compound	space group	system	theory	remark	result	experiment
AuBa2Sb	Fm-3m, cubic	-	r²SCAN+rVV10	-	formation energy per atom -1.11 eV atom⁻¹	-
AcBe2O5Sm	C2, monoclinic	(31-2) surface	r2SCAN	-	surface energy per unit area 1.34 J m-2	-
Zn4SeS3	P63mc	-	r2SCAN	-	magnetic moment per atom 0.00 μB per atom	-
GdO6Ti2Tl	Pmc2_1, orthorhombic	-	HSE06	-	theoretical smallest valence-to-conduction band separation at the same k-point 2.58 eV; theoretical band gap with SOC 2.15 eV	-
BeF4MoO	P4/n, tetragonal	-	r²SCAN+U+rVV10	the magnetic order is undecided	maximum local magnetic moment 1.55 μB; net magnetization 0.29 T; E(lowest non-FM order) − E(FM) 0.1 meV per magnetic atom	-
CoFe3O16P4	Pm, monoclinic	-	r²SCAN+U	-	magnetic moment per atom 0.04 μB per atom	-
YTh5N4	P-3m1	-	r2SCAN	-	mean atomic volume 20.9 Å3/atom	-
As4Ga2MgSn	I-42m, tetragonal	-	r²SCAN+rVV10	-	shear modulus G 33 GPa; Young's modulus 84 GPa	-
F4MoRb	P2_1/c, monoclinic	-	r2SCAN	-	mass density 4.15 g/cm3; formation energy with respect to competing phases 17 meV per atom; cohesion energy 4.44 eV atom⁻¹	-
AgGaSiTe4	I-4, tetragonal	-	r²SCAN+rVV10	-	mass density 5.48 g/cm3; formation energy with respect to competing phases 11 meV per atom; cohesion energy 3.21 eV atom⁻¹	-
Cd5Mg3NSb	P4mm, tetragonal	-	r2SCAN	-	mean atomic volume 19.1 Å3/atom	-
palladium(II) bromide	R-3, rhombohedral	-	r²SCAN+rVV10	-	lattice thermal conductivity along the most conductive direction at 300 K (BTE, r2SCAN) 0.81 W/(m·K)	-
BiCs3Te3	C2/c, monoclinic	-	r²SCAN+rVV10	-	formation energy per atom -0.96 eV atom⁻¹	-
arsenic pentoxide	C2/c, monoclinic	-	HSE06	-	theoretical smallest valence-to-conduction band separation at the same k-point 3.96 eV; mass density 4.75 g/cm3; formation energy with respect to competing phases 36 meV per atom	As2O5 (amorphous): density = 4.32 g/cm³ (298 K)
příbramite (copper antimony diselenide)	-	-	HSE06	-	theoretical smallest valence-to-conduction band separation at the same k-point 1.08 eV; theoretical band gap with SOC 0.82 eV	band gap = 1.09 eV (approximate value)
Sn3GeO4	R3	-	r²SCAN+rVV10	-	formation energy per atom -1.34 eV atom⁻¹	-
Cu2Ho2In	P4/mbm, tetragonal	-	r²SCAN with the coupling to phonons	-	Sommerfeld constant γ from r2SCAN 14.41 mJ/(mol K²)	-
AlAsGe2Si2	Pmn2_1, orthorhombic	-	r²SCAN+rVV10	-	average sound velocity v_m 4.18 km s⁻¹; max. P-wave velocity V_P over all directions 6.74 km s⁻¹; min. single-crystal sound speed (all directions) 3.22 km s⁻¹; polycrystalline acoustic impedance 24.6 MRayl; Cahill minimum thermal conductivity κ_min at 300 K 0.88 W/(m·K)	-
Ag2MnO3	C2/m, monoclinic	-	r2SCAN	-	mean atomic volume 12.5 Å3/atom	-
BaP2S6Sn	P2_1, monoclinic	(101) surface	r2SCAN	-	surface energy per unit area 0.24 J m-2	-
Cd2Ni3O8	C2/m	temperature: 600, bands: hse06, carriers: holes, doping: 19	phonons at Γ and the response to a field (r²SCAN+U+rVV10)	-	static dielectric constant used in AMSET 12.5; effective polar phonon frequency in energy units 46 meV	-
BeAl31As32	P-43m	-	r2SCAN	-	mass density 3.71 g/cm3; formation energy with respect to competing phases 12 meV per atom; cohesion energy 3.84 eV atom⁻¹; DOS(E_F) 0.15 per eV per atom	-
C12P2Y3	P-3m1, trigonal	spin-orbit: if heavy	phonons alone in r²SCAN, at 300 K	-	r2SCAN electron-phonon resistivity at 300 K, SOC-corrected where applicable 14.89 μΩ cm; electronic mean free path ℓ at T = 300 K from r²SCAN, with any spin–orbit coupling correction included 16.1 nm	-
CuDyNiSi2	P4/nmm, tetragonal	-	r2SCAN	-	intrinsic resistivity at 300 K 14.6 μΩ cm	-
coesite (SiO2)	C2/c	window: 770 1250	PBEsol	-	frequency of the strongest IR mode between 770 and 1250 cm⁻¹ 1041 cm-1; integrated intensity of the strongest infrared band in the 770–1250 cm⁻¹ region 582 km/mol per formula unit; integrated infrared intensity per unit volume over the 770–1250 cm⁻¹ region 54.63 km/mol per Å³; intensity of the strongest IR band in the 770–1250 cm⁻¹ region relative to the total IR intensity at all frequencies 23 %; maximum phonon frequency ω_max at the Gamma point (no NAC) 1194 cm-1	SiO2 (P42/mnm): highest zone-centre phonon = 966.2 cm⁻¹ (Raman)
As4GaNa	Pnma, orthorhombic	-	HSE06	-	theoretical smallest valence-to-conduction band separation at the same k-point 0.84 eV	-
C7Mo4Ti3	R-3m, rhombohedral	(10-11) surface	r2SCAN	-	surface energy per unit area 2.98 J m-2	-
CaZnNI	Pbca	-	r²SCAN+rVV10	-	shear modulus G 15 GPa; Young's modulus 41 GPa	-
MnO6PdPt2	Cmmm, orthorhombic	temperature: 300	Boltzmann equation in the hybrid HSE06	without scattering by spins	average lattice thermal conductivity at 300 K from the Boltzmann transport equation (HSE06) 30.77 W/(m·K); lowest directional lattice thermal conductivity at 300 K from the Boltzmann transport equation with HSE06 19.66 W/(m·K); max-to-min anisotropy ratio of the phonon thermal conductivity at 300 K from HSE06 BTE calculations 2.21	-
BaP2Zn2	P-3m1, trigonal	carriers: electrons	PBEsol, with HSE06's band energies	-	share of electron resistivity from LA and TA phonon scattering (nearest 5%) 10 %; HSE06 electron DOS effective mass 2.11 mₑ	-
F7RbSc2	Cmmm, orthorhombic	-	r2SCAN	-	mean atomic volume 14.3 Å3/atom	-
CaSn4Te5	R-3m, rhombohedral	-	r²SCAN+rVV10	-	mean atomic volume 32.0 Å3/atom	-